Calculated properties

HfSn2GeO8 [Pmmm], -1.6% biaxial strain in the (100) plane / DFT (r2SCAN) / calculated minimum direct band gap 2.132 eV
alpha-Ga, -3.6% (001) biaxial strain / DFT (PBEsol) / lattice parameter a 4.336 Å / density 6.230 g/cm^3 / average nearest-neighbor distance ⟨d_NN⟩ 2.445 Å / shortest Ga nearest-neighbour distance 2.445 Å / strain perpendicular to the (001) plane 3.095 %; vs observed: Ga (Cmce): a = 4.523, b = 7.661, c = 4.524 Å (diffraction, on the paper's own axes); unstrained Ga (complex, Cmce): density = 5.91 g/cm³ (298 K)
ordered Si0.5Sn0.5 [P3m1], at p = 4 GPa / DFT (PBE) / lattice parameter a 4.157 Å / c 13.88 Å / density 4.696 g/cm^3 / average nearest-neighbor distance ⟨d_NN⟩ 2.489 Å / ⟨d_NN⟩ (Sn site, 4-fold coordination) 2.671 Å
ordered HfS1.5Se0.5 [P3m1], +3.38% shear deformation between [0001] and [11-20] / DFT (r2SCAN) / calculated minimum direct band gap 1.698 eV
VTi5O10 [Amm2] / DFT (PBEsol) / lattice parameter a 9.834 Å / b-axis length 3.783 Å / c 9.707 Å / density 4.141 g/cm^3 / average nearest-neighbor distance ⟨d_NN⟩ 1.915 Å
Ga2SiTe [P3m1], -1% (0001) biaxial strain / PBE+D3(BJ) / E_strain 2.451 meV atom⁻¹ / mean in-plane stress (negative in compression) -1.481 GPa
Ru2Ni [P-62m] / PET-OMat-S (machine-learned potential) / volume per atom 12.9 Å3/atom
ordered Ge0.25Si0.75 [R3m], +3% (0001) biaxial strain / HSE06@PBE / calculated electronic band gap 0.88 eV
PdTiSi4 [F222], at p = 20 GPa / DFT (PBEsol) / lattice parameter a 4.559 Å / b-axis length 7.666 Å / c 8.645 Å / density 5.862 g/cm^3 / average nearest-neighbor distance ⟨d_NN⟩ 2.507 Å / ⟨d_NN⟩ (Pd site, 10-fold coordination) 2.571 Å
Sr2RuSnO6 [P4/mmm], at 5 GPa / DFT (r2SCAN) / mean density of states in a window of roughly ±0.2 eV centred on E_F 0.190 states/eV per atom / spin polarization near E_F -96.74 % / maximum local spin moment 1.437 Bohr magnetons
SnSi2Ge3 [P3m1] / DFT (PBEsol) (remark: doubtful) / mean density of states in a window of roughly ±0.2 eV centred on E_F 0.062 states/eV per atom
PbGeAs2 [R3m] / PBE+D3(BJ) / lattice parameter a 3.982 Å / c 26.25 Å / density 5.940 g/cm^3 / average nearest-neighbor distance ⟨d_NN⟩ 2.528 Å
osbornite (TiN) / CHGNet 0.3.0 (machine-learned potential) / isotropic aggregate V_P 8.080 km/s / polycrystalline transverse sound velocity 3.706 km/s / θ_D from elastic constants 585.5 K; vs observed: longitudinal speed of sound = 9.4 km/s (Brillouin scattering), transverse speed of sound = 5.72 km/s (Brillouin scattering), Debye temperature = 636 K (rock-salt (B1))
h-BN, +1.5% (0001) biaxial strain / DFT (LDA) / calculated electronic band gap 3.27 eV; vs observed: unstrained BN (hexagonal, P63/mmc): band gap = 6.0 eV (direct)
InCuAg [I4mm] / DFT (r2SCAN) / volume per atom 16.9 Å3/atom
cubic perovskite SnPbO3 [Pm-3m] / PET-OMAD-S (machine-learned potential) / min. optical phonon freq. at Γ (imag. as negative) -119.1 cm⁻¹